Computed values

At the LDA+SOC level, a 2D sheet of TaWTe4 shows an electronic DOS in a window of about ±0.4 eV centered on the Fermi energy of 0.580 states/eV per atom.
According to PBEsol, Ga substituting for Ge (site 2 of 2) in Pt3PdGe2Si2 [Pm] (25% Ga) has an electronic DOS in a window of about ±0.4 eV centered on the Fermi energy of 0.238 states/eV per atom.
At the PBE level, gold incorporated on the silver sublattice (Au_Ag) (site 1 of 2) in Ag3Cu3Sn2 [Pmm2] (16.7% Au doping) shows an electronic DOS in a window of about ±0.4 eV centered on the Fermi energy of 0.276 states/eV per atom.
According to r²SCAN, a neutral copper vacancy (V_Cu) in a sheet of CuCdAsBr (supercell size: 36 atoms) has an electronic DOS in a window of about ±0.4 eV centered on the Fermi energy of 0.227 states/eV per atom.
According to PBEsol, a neutral boron vacancy (V_B) in LaBC [I4mm] (supercell size: 24 atoms) has an electronic DOS in a window of about ±0.4 eV centered on the Fermi energy of 0.486 states/eV per atom.
At the PBE level, Hf2Zr2SiN3 [C2/m] (remark: doubtful: the cells may differ in a second way, such as a distortion that only some of them made, so their differences needn't come from the stated change) shows an electronic DOS in a window of about ±0.4 eV centered on the Fermi energy of 0.420 states/eV per atom.
According to r2SCAN+D3(BJ), Mo substituting for W (site 2 of 2) in NbW2ReS8 [Pmm2] (1 in 4) has an electronic DOS in a window of about ±0.4 eV centered on the Fermi energy of 0.324 states/eV per atom.
According to PBE, aluminum incorporated on the cobalt sublattice (Al_Co) in CoCu [R-3m] (25% Al doping) has an electronic DOS in a window of about ±0.4 eV centered on the Fermi energy of 0.792 states/eV per atom, a spin polarization around the Fermi energy of -60.95 %, a total spin moment ms of the cell of 3.752 μB and a maximum local spin moment of 1.272 μB.
According to r²SCAN, nitrogen incorporated on the carbon sublattice (N_C) in Si5C [P3m1] (substitution level 1/4) has an electronic DOS in a window of about ±0.4 eV centered on the Fermi energy of 0.133 states/eV per atom.
At the r²SCAN level, Ag2Sb2Te3Se [I4/mmm] shows an electronic DOS in a window of about ±0.4 eV centered on the Fermi energy of 0.381 states/eV per atom.
At the SCAN level, calcium disilicide [Fddd] (remark: doubtful) shows an electronic DOS in a window of about ±0.4 eV centered on the Fermi energy of 0.248 states/eV per atom.
At the PBE level, Cu3Al [P2_1/m] shows an electronic DOS in a window of about ±0.4 eV centered on the Fermi energy of 0.260 states/eV per atom.
At the PBEsol level, PtIr3Ge2Si2 [Pm] shows an electronic DOS in a window of about ±0.4 eV centered on the Fermi energy of 0.285 states/eV per atom.
At the PBEsol level, a neutral carbon vacancy (V_C) in Ga2CO [P3m1] (supercell size: 36 atoms) shows an electronic DOS in a window of about ±0.4 eV centered on the Fermi energy of 0.060 states/eV per atom.
According to AM05, Cu substituting for Ni in PdNiGeSi [P21] (1 in 8) has an electronic DOS in a window of about ±0.4 eV centered on the Fermi energy of 0.350 states/eV per atom.
At the PBE level, a delta-AuSn(11-20) slab (6.5 Å slab) shows an electronic DOS in a window of about ±0.4 eV centered on the Fermi energy of 0.604 states/eV per atom.
At the PBEsol level, fcc hafnium metal shows an electronic DOS in a window of about ±0.4 eV centered on the Fermi energy of 1.402 states/eV per atom.
At the PBE level, Si substituting for Al in TiCuAl4 [I4/mmm] (1 in 16) (remark: doubtful) shows an electronic DOS in a window of about ±0.4 eV centered on the Fermi energy of 0.652 states/eV per atom.
At the LDA level, α-elemental tin [Fd-3m] shows an electronic DOS in a window of about ±0.4 eV centered on the Fermi energy of 0.052 states/eV per atom, a Voigt–Reuss–Hill shear modulus of 27.54 GPa, an E_Hill of 68.80 GPa, an elastic constant C11 of 72.18 GPa, an elastic constant C12 of 32.41 GPa and an elastic constant C44 of 34.26 GPa. When it is measured, the C11 is 69 GPa (inelastic neutron scattering), the C12 is 29 GPa (diamond) and the C44 is 36.2 GPa (inelastic neutron scattering). When Sn (body-centred tetragonal, I41/amd) is measured, the shear modulus is 19 GPa. When Sn (tetragonal, I41/amd) is measured, the Young's modulus is 49.9 GPa.
At the LDA level, a neutral O vacancy (next to 2 Hf and 1 Ti) in Hf2WTiO8 [Cmmm] (24-atom cell) shows an electronic DOS in a window of about ±0.4 eV centered on the Fermi energy of 0.539 states/eV per atom.
At the PBEsol level, neutral interstitial oxygen (O_i) in C54 titanium digermanide (supercell size: 36 atoms) shows an electronic DOS in a window of about ±0.4 eV centered on the Fermi energy of 0.387 states/eV per atom.
At the r²SCAN level, a neutral nitrogen vacancy (V_N) (next to 4 Ti and 2 Zr) in ordered Zr0.5Ti0.5N [P4/mmm] (+1.5% biaxial strain in the (001) plane, 32-atom supercell) shows an electronic DOS in a window of about ±0.4 eV centered on the Fermi energy of 0.405 states/eV per atom.
At the r²SCAN level, a neutral nickel vacancy (V_Ni) in CrB-type nickel monoboride (supercell size: 24 atoms) shows an electronic DOS in a window of about ±0.4 eV centered on the Fermi energy of 0.313 states/eV per atom.
At the PBE level, nitrogen incorporated on the oxygen sublattice (N_O) (next to 2 Ir and 1 Ti) in TiIr2NbO8 [Cmmm] (substitution level 1/16) shows an electronic DOS in a window of about ±0.4 eV centered on the Fermi energy of 0.318 states/eV per atom.